With DFT (r2SCAN), we obtain for Ca2Zn3Al6 in P-62m a heat of formation of -0.27 eV per atom.
Calculations on AgMn4Se8 in F-43m (temperature: 300, mass of: Ag, mass: 24.0) with Boltzmann equation in r²SCAN, with Ag's mass set to 24 (remark: without scattering by electrons or spins; metallic, and in good metals electrons carry most of the heat; the lattice part leaves out scattering by electrons, so may be too high) yield a r2SCAN Boltzmann-transport lattice thermal conductivity κ_lat at 300 K, averaged over x, y and z, with the mass of one element artificially changed of 3.51 W m-1 K-1, a phonon thermal conductivity κ_ph in the highest-κ direction at 300 K, from the Boltzmann equation with r2SCAN and a modified mass for one element of 3.51 W m-1 K-1, a r2SCAN BTE phonon thermal conductivity κ_ph in the direction of poorest heat conduction at 300 K, with one element assigned a different mass of 3.51 W m-1 K-1, a ratio of maximum to minimum directional lattice thermal conductivity at 300 K from the Boltzmann transport equation with r2SCAN and an altered atomic mass for one element of 1.00, an orientationally averaged lattice thermal conductivity κ_l at 300 K with monoisotopic elements and mass substitution on one species (Peierls–Boltzmann equation, r2SCAN) of 3.56 W m-1 K-1 and a BTE-calculated LTC along the a axis at 300 K using r2SCAN with one element assigned a different mass of 3.51 W m-1 K-1.
Calculations on Ho2SeS2 in Immm with hybrid DFT (HSE06) yield a theoretical density of 5.78 g/cm³ and a decomposition energy (negative if stable) of 0 meV/atom.
With Boltzmann equation in r²SCAN, we obtain for Hg2CdZnS4 in I-42m an off-diagonal share of the lattice thermal conductivity at 300 K from r2SCAN Boltzmann transport of 11.16 %, a highest-to-lowest directional ratio of lattice thermal conductivity κ_l at 300 K obtained by solving the BTE with r2SCAN force constants of 1.90, a 300 K lattice thermal conductivity (LTC) in the lowest-κ direction from r2SCAN Boltzmann transport calculations of 0.75 W m-1 K-1, an average phonon broadening relative to mode frequency at 300 K from the BTE with the r2SCAN functional of 3.75 % and a r2SCAN direction-averaged lattice thermal conductivity κ_L at 300 K of 1.2 W m-1 K-1.
Calculations on Os2Si3 in Pbcn with DFT (r2SCAN) yield a net magnetization of 0.00 μ_B/atom.
Calculations on Cd3BeO4 in I-42m (temperature: 300) with Boltzmann equation in PBEsol yield an average lattice thermal conductivity at 300 K from the Boltzmann transport equation (PBEsol) of 6.19 W m-1 K-1, a smallest eigenvalue of κ_lat (PBEsol, phonon BTE, T = 300 K) of 5.02 W m-1 K-1, a ratio of highest to lowest directional lattice thermal conductivity at 300 K from the Boltzmann transport equation with PBEsol of 1.35, a phonon ⟨Γ/ω⟩ at 300 K (PBEsol, BTE) of 1.81 % and a relative contribution of phonon coherences to the lattice thermal conductivity at 300 K (BTE, PBEsol) of 2.77 %.
With DFT (r2SCAN), we obtain for ZrNi4In in F-43m a heat of formation of -0.38 eV per atom.
Calculations on CrNbO4 in C2/m with Boltzmann equation in r²SCAN+U (remark: without scattering by spins) yield a ratio of κ_ph along the most conductive direction to that along the least conductive (300 K, Boltzmann equation, r²SCAN+U) of 1.65, a lattice thermal conductivity along the least conductive direction at 300 K (BTE, r2SCAN+U) of 17.28 W m-1 K-1 and a mean phonon thermal conductivity κ_ph at 300 K calculated using r2SCAN with a Hubbard U correction of 21.57 W m-1 K-1.
With DFT (r2SCAN), we obtain for Ta6Ga5 (11-20) in P6_3/mmc a surface energy σ of 2.20 J/m^2.
Calculations on La4C5Cl2 in C2/m with DFT (r2SCAN) yield a theoretical density of 4.98 g/cm³, a decomposition energy (negative if stable) of 13 meV/atom, an energy of cohesion of 6.16 eV per atom and a DOS at the Fermi level of 0.36 per eV per atom.
With hybrid DFT (HSE06), we obtain for cerussite (PbCO3) a mean atomic volume of 13.8 Å³/atom. When it is measured, the volume is 13.54 Å³/atom (diffraction).
Calculations on Y5Sn4 in Cmce with DFT (r2SCAN) yield a calculated bandgap energy of 0.00 eV.
Calculations on Ti3InC4 in Pm-3m with isotropic Eliashberg theory in r²SCAN yield an isotropic Eliashberg T_c (r2SCAN, SOC-corrected where applicable) of 1.2 K.
Calculations on luzonite-type In0.75Ga0.25As in P-43m with r²SCAN+rVV10, without spin-orbit coupling, at 300 K yield a conduction-band density of states effective mass of 0.02 m_0 and a valence-band DOS effective mass of 1.49 m_0.
Calculations on ordered Mg0.5Zn0.5S in Pna2_1 with r²SCAN+rVV10 (remark: without LO-TO splitting) yield a maximum zone-center phonon frequency (no LO-TO splitting) of 369 cm^-1.
With hybrid DFT (HSE06), we obtain for PdS in P4_2/mmc a calculated smallest direct gap of 1.06 eV and a calculated band-gap energy (incl. SOC) of 0.99 eV. As measured, PdS (P42/m) has an optical gap of 1.6 eV (at an unstated temperature) and a band gap of 1.6 eV.